Formula & Symmetry & System & Functional & Remark & Result & experiment \\
\hline
BN (boron nitride) & P$\bar{6}$m2 & uniaxial strain ∥ [0001]: +0.5% & SCAN+rVV10 & - & average volume per atom 9 Å^3/atom & unstrained BN (F-43m): volume 5.91 Å³/atom (diffraction) \\
Al$_{3}$BN$_{2}$P$_{2}$ & P$\bar{4}$m2 & +2.4% (001) biaxial strain & TPSS & - & theoretical direct gap E$_{g}$,dir 0.802 eV & - \\
Al$_{4}$P$_{2}$AsSb & P3m1 & - & hybrid DFT (HSE06) & doubtful & average electron effective mass 0.35 m₀ & - \\
ZnInGaSnN$_{4}$ & Pm & - & PET-OMAD-S (machine-learned potential) & - & lowest optical-branch frequency at the BZ center (negative for an imaginary mode) 94.39 cm⁻¹ & - \\
CrSiTe3 & R-3 & - & MS1 & - & max. atomic spin moment m$_{s}$ 3.129 Bohr magnetons & ordered moment 2.86 μB (layered rhombohedral, single crystal, for Cr, 2 K, dc magnetization) \\
MgZn4SeTe4 & Imm2 & +2.4% uniaxial strain along [001] & DFT (LDA) & - & average volume per atom 27 Å^3/atom & - \\
Cu2ZnSnS2Se2 & Fmm2 & - & PET-MAD-S 1.6 (machine-learned potential) & - & orientation-averaged phonon thermal conductivity at 300 K 6.540 W/m-K; isotopically pure lattice thermal conductivity κ$_{pure}$ at 300 K, averaged over x, y and z 6.654 W/m-K & - \\
CdZn$_{5}$S$_{4}$Se$_{2}$ & P3m1 & shear strain of +1.12% between the [11$\bar{2}$0] and [1$\bar{1}$00] directions & hybrid DFT (HSE06) & - & lowest optical-branch frequency at the BZ center (negative for an imaginary mode) 30.96 cm⁻¹ & - \\